Calculated properties

crystal, space group, method, result, lab value
HgCd2Te3, P3m1, PET-OMat-S (machine-learned potential), isotropic shear modulus μ (Hill approximation) 13.09 GPa; Young's modulus (Voigt–Reuss–Hill average) 34.75 GPa; c11 55.02 GPa; c12 24.62 GPa; c13 21.00 GPa; c33 58.57 GPa, -
BeCo, Pm-3m, MACE-MPA-0 (machine-learned potential), isotropic shear modulus μ (Hill approximation) 101.2 GPa; Young's modulus (Voigt–Reuss–Hill average) 253.4 GPa; c11 301.9 GPa; c12 103.7 GPa; c44 102.7 GPa; νH 0.251, -
Ga3AlAs2Sb2, R3m, MACE-MPA-0 (machine-learned potential), isotropic shear modulus μ (Hill approximation) 26.16 GPa; Young's modulus (Voigt–Reuss–Hill average) 67.27 GPa; c11 91.92 GPa; c12 33.74 GPa; c13 28.42 GPa; c33 106.9 GPa, -
coloradoite (HgTe), -, DFT-LDA, isotropic shear modulus μ (Hill approximation) 14.86 GPa; Young's modulus (Voigt–Reuss–Hill average) 40.36 GPa; c11 58.29 GPa; c12 41.91 GPa; c44 22.13 GPa; νH 0.358, "shear modulus 14.7 GPa, Young's modulus 39.4 GPa (290 K, Hill average from single-crystal stiffnesses), C11 53.6 GPa (cubic), C12 36.6 GPa (zinc blende, 300 K), C44 22.6 GPa, Poisson's ratio 0.344 (isotropic average of measured elastic constants)"
CsGeFI2, P4/mmm, PET-MAD-S 1.6 (machine-learned potential), isotropic shear modulus μ (Hill approximation) 14.53 GPa; Young's modulus (Voigt–Reuss–Hill average) 36.88 GPa; c11 51.67 GPa; c12 6.70 GPa; c13 13.89 GPa; c33 72.85 GPa, -
ordered Ga0.5Al0.5P, P-4m2, CHGNet 0.3.0 (machine-learned potential), isotropic shear modulus μ (Hill approximation) 17.73 GPa; Young's modulus (Voigt–Reuss–Hill average) 49.24 GPa; c11 102.7 GPa; c12 54.58 GPa; c13 65.75 GPa; c33 85.44 GPa, -
face-centered cubic Pt, -, EAM (force field), isotropic shear modulus μ (Hill approximation) 62.08 GPa; Young's modulus (Voigt–Reuss–Hill average) 173.4 GPa; c11 341.7 GPa; c12 249.9 GPa; c44 76.02 GPa, "shear modulus 64 GPa (fcc), Young's modulus 170 GPa (fcc, 293 K), C11 347 GPa (cubic, single crystal, 298 K), C12 251 GPa (fcc), C44 76.5 GPa (fcc)"
TaMoO4, Cmmm, MACE-MPA-0 (machine-learned potential), isotropic shear modulus μ (Hill approximation) 72.30 GPa; Young's modulus (Voigt–Reuss–Hill average) 195.3 GPa; νH 0.351; vL (polycrystal) 6.444 km s⁻¹; polycrystalline transverse sound velocity 3.090 km s⁻¹; Debye temperature from elastic wave velocities 446.2 K, -
TiSiO4, F-43m, MACE-MPA-0+D3(BJ) (machine-learned potential), isotropic shear modulus μ (Hill approximation) 25.99 GPa; Young's modulus (Voigt–Reuss–Hill average) 72.11 GPa; c11 127.8 GPa; c12 95.69 GPa; c44 35.93 GPa; νH 0.387, -
ordered ZnSe0.5Te0.5, P-4m2, DFT (PBEsol), isotropic shear modulus μ (Hill approximation) 25.69 GPa; Young's modulus (Voigt–Reuss–Hill average) 66.96 GPa; c11 98.25 GPa; c12 27.36 GPa; c13 45.72 GPa, -
PtRu2GaAl2, Cmmm, PET-OMat-S (machine-learned potential), isotropic shear modulus μ (Hill approximation) 97.81 GPa; Young's modulus (Voigt–Reuss–Hill average) 251.1 GPa, -
PdNi3, Cmmm, EAM (force field), isotropic shear modulus μ (Hill approximation) 62.02 GPa; Young's modulus (Voigt–Reuss–Hill average) 164.3 GPa, -